Compound	Space group	System	Method	Remark	Result	measured
CaPaF6	Fm-3m	-	r2SCAN	the magnetic order is undecided	net magnetization 0.1 Bohr magnetons per atom	-
In2TiO5	Pnma	temperature: 300	HSE06	-	κ_ph at 300 K along the most thermally conductive direction, from the BTE at the HSE06 level 5.70 W m-1 K-1; mean lattice contribution to the thermal conductivity at 300 K with all elements monoisotopic (Boltzmann equation, HSE06) 4.97 W m-1 K-1; fraction of the scattering of heat-carrying phonons arising from four-phonon (4ph) processes in an HSE06 Boltzmann transport calculation at 300 K 6.0 %; cutoff MFP giving half of the total lattice thermal conductivity at 300 K by the BTE with the HSE06 hybrid functional 46.1 nm; BTE-calculated a-axis lattice thermal conductivity κ_L at T = 300 K at the HSE06 level 5.04 W m-1 K-1; phononic thermal conductivity κ_ph parallel to the crystallographic b axis at 300 K from the BTE at the HSE06 level 5.70 W m-1 K-1	-
cristobalite-like GeSe2	I-42d	-	MPB, on r2SCAN with the gap of HSE06	-	minimum pitch between two waveguides at 1310 nm 1175 nm	-
NSiY3	P4/mbm, no. 127	-	PBEsol	-	shear modulus G 54 GPa; Young's modulus 137 GPa	-
eta-NV3Zr3	-	-	r2SCAN	-	net magnetization 0.0 Bohr magnetons per atom	-
Cu2B2Se3S	C2	(101) surface	r2SCAN	-	surface energy γ 0.4 J m-2	-
CdIn3AsTe4	P1	-	HSE06	-	cell volume per atom 34 Å3/atom	-
(112)-oriented AsCu8 surface	I4/mmm, no. 139	-	r2SCAN	-	E_vac − E_F 4.6 eV	-
rock salt SSc	Fm-3m, no. 225	-	PBEsol	-	bulk modulus K 111 GPa	-
MgNiAs2O7	P21/c	(110) surface	r2SCAN+U	-	surface energy γ 0.8 J m-2	-
BeMgS2	I-42d, no. 122	-	r2SCAN	-	net magnetization 0.0 Bohr magnetons per atom	-
LiAlMo2O8	P-1	-	HSE06	-	cell volume per atom 13 Å3/atom	volume = 12.83 Å³/atom (diffraction)
GeNiO3	R-3, no. 148	-	HSE06	-	calculated min. direct gap 4.86 eV; calculated band gap including spin-orbit coupling 4.75 eV	-
CdCsI3	P63/mmc, no. 194	-	HSE06, on the structure from r2SCAN+rVV10, of the electrons alone, at long wavelengths	-	birefringence at the HSE06 level 0.030; HSE06 refractive index 1.950	-
(100)-oriented Bi2Pd3Sr surface	C2/m, no. 12	-	r2SCAN+rVV10	-	surface energy γ 0.8 J m-2	-
tetradymite (Bi2Te2S)	R-3m	-	phonons at Γ and the response to a field (r2SCAN+rVV10)	-	static dielectric constant used in AMSET 59.8; polar phonon effective energy ħω_eff 23 meV	-